Calculated properties

Mo3TlSe3 (space group P6_3/m), neutral point defect V(Se), under selenium-rich conditions; r2SCAN meta-GGA; energy of formation: 3.25 eV
SrAl4 (space group I4/mmm), temperature: 1000; PET-OMAD, anharmonic (SCPH), on a structure that the potential relaxed and DFT didn't; lowest static phonon frequency in the supercell at 1000 K (SCPH, machine-learned potential): 40 cm⁻¹; lowest cell-doubling ω_static (SCPH, 1000 K, MLIP): 60 cm⁻¹; static SCPH frequency of the lowest zone-center optical mode at 1000 K using an MLIP: 90 cm⁻¹; anharmonicity score σ^A with quantum zero-point fluctuations at 1000 K from SCPH using an MLIP: 0.42; volume at 1000 K from SCPH with a machine-learned potential: 22.99 A^3/atom; vibrational free energy at 1000 K from SCPH with a machine-learned potential: -354.8 meV/atom
Ni8LaSrB2 (space group P6/mmm); DFT (PBEsol); mean atomic volume: 12.6 A^3/atom
alpha-quartz SiO2 (space group P3121), no spin; r2SCAN meta-GGA; mean atomic volume: 12.7 A^3/atom [expt.: SiO2 (P3221): volume = 13.03 Å³/atom (diffraction)]
GaTaCo2 (space group Fm-3m); r2SCAN meta-GGA; magnetic moment per atom: 0.50 μB per atom
Sr4Ca3Co4Ge(PO4)8 (space group P1); r²SCAN+U; modulus of elasticity in shear: 37 GPa; E: 96 GPa
NbInF6 (space group R-3); r2SCAN meta-GGA; D_calc: 3.51 g cm⁻³; energy above the convex hull of competing phases: 24 meV/atom; cohesive energy of the solid: 4.74 eV per atom
trirutile WCr2O6, gap: own, wavelength: 589, thickness: 500; r²SCAN+U with independent particles and r²SCAN+U's gap; polarization anisotropy of the absorption onset: 0.11 eV; abs. coeff. (589 nm): 0.44 per μm; photovoltaic efficiency limit for an absorber thickness of 500 nm: 13.2 %; IPA optical dielectric constant: 6.54
Ga4CaBaO8 (space group Imm2); r2SCAN meta-GGA; modulus of elasticity in shear: 45 GPa; E: 116 GPa
CdMg3Te4 (space group P-43m), point defect Cu(i); the study of a defect (r²SCAN+rVV10, against HSE06's band edges); defect formation energy at mid-gap under the most favorable growth conditions: 1.06 eV; interstitial formation energy at mid-gap (elemental reference): 1.06 eV
ZnK2S2 (space group Ibam); r2SCAN meta-GGA; E_f: -1.27 eV per atom
Suzuki-type MgLi6Cl8; r²SCAN+rVV10; calculated VBM–CBM gap: 6.96 eV
V2Na5N5 (space group C2/m); revTPSS; E_f: -0.50 eV per atom
HgTeI (space group C2/m); HSE06 hybrid DFT; calculated E_g^dir: 1.61 eV; calculated fundamental gap including spin–orbit effects: 1.25 eV
C40 NbSi2 (space group P6222), (10-13) surface; DFT-LDA; surface energy γ: 2.59 J/m2
Ga7BN8 (space group Cm); r²SCAN+rVV10; D_calc: 6.02 g cm⁻³; energy above the convex hull of competing phases: 130 meV/atom; cohesive energy of the solid: 4.79 eV per atom
Na2Ni7O14 (space group P-1); r²SCAN+U; gravimetric capacity when filled with Li: 39 mAh/g
Cr2Cs6O7 (space group P2_1/c), carriers: electrons; HSE06 with spin-orbit coupling where it matters, at 300 K (remark: without spin-orbit coupling); density of states effective mass for electrons m_de with the HSE06 hybrid functional: 0.60 m₀
HfCs2F6 (space group P-3m1); G0W0 from r²SCAN, before the exciton; calculated fundamental gap from G0W0 without electron–hole interaction: 11.84 eV
Zr3HfC2 (space group R-3m); r²SCAN+rVV10; mean atomic volume: 17.1 A^3/atom
MoMg3O6 (space group R3); HSE06 hybrid DFT; smallest HSE06 direct gap between the first and second conduction bands near the band edge (up to 5 eV): 0.19 eV
fcc Re; r2SCAN meta-GGA; magnetic moment per atom: 0.00 μB per atom
CuGeSiP3 (space group Cm); DFT-LDA; D_calc: 3.98 g cm⁻³; energy above the convex hull of competing phases: 7 meV/atom; Fermi-level density of states: 0.09 per eV per atom
Ir2Ti2La (space group I4/mmm); r2SCAN meta-GGA; E_f: -0.88 eV per atom